Computed values

ZnPbP8 (P4/nmm) was studied in HSE06, where its calculated minimum direct energy gap equals 0.58 eV.
Ni3BeSi4(11-20) (R-3m, rhombohedral) (NSP calculation) was studied in r2SCAN, where its surface energy γ equals 1.56 J/m2.
Within r²SCAN+rVV10, WMoSe2S2 (P-6m2, hexagonal) is found to have a calculated bandgap energy of 0.90 eV. When WMoSe2S2 (alloy, P63/mmc) is measured, the optical gap is 1.74 eV (nanostructure, UV-Vis absorbance).
Within r²SCAN+rVV10, NiAs-type platinum monobismuthide is found to have an enthalpy of formation of -0.27 eV/atom.
ordered Sn0.5Ge0.5S (Pmn21, orthorhombic) was studied in G0W0@r²SCAN, before the exciton, where its calculated QP gap Eg (G₀W₀, no e–h interaction) equals 1.32 eV.
Within r²SCAN+rVV10, KCdGaAs2(010) (Pnma, orthorhombic) is found to have an IP of 4.21 eV.
Within r2SCAN, Ba3Sr2In2Se6 (R-3m) is found to have a V/N of 34.0 Å^3/atom.
AcHO(0001) (R-3m, rhombohedral) was studied in r2SCAN, where its IP equals 5.49 eV.
Ni4TaNb3Sb4O24 (P2, monoclinic) was studied in r²SCAN+U, where its K0 equals 197 GPa.
IrPS (Pmn21, orthorhombic) was studied in r²SCAN, harmonic, where its lowest zone-center optical phonon frequency from r2SCAN (imaginary modes shown as negative) equals 133 1/cm, its r2SCAN maximum zone-center phonon frequency without the nonanalytic correction equals 503 1/cm, its ω_min at cell-doubling q-points (r2SCAN, negative if imaginary) equals 90 1/cm, its wavenumber of the largest imaginary mode at the r²SCAN level (written as negative, 0 if absent) equals 0 1/cm, its maximum phonon frequency (r2SCAN) equals 516 1/cm and its average phonon frequency ⟨ω⟩ calculated with r2SCAN equals 303 1/cm.
Pt2Si (P-62m) was studied in r²SCAN, from the optical spectrum, where its plasma frequency ωp of the free electrons equals 3.97 eV.
Within r2SCAN, HfTaZnGa4Si (Pmm2, orthorhombic) is found to have a crystal density of 9.64 g/cc, an energy relative to competing phases of 65 meV atom⁻¹, a cohesive energy of 4.28 eV/atom and a density of states at the Fermi energy of 0.14 per eV per atom.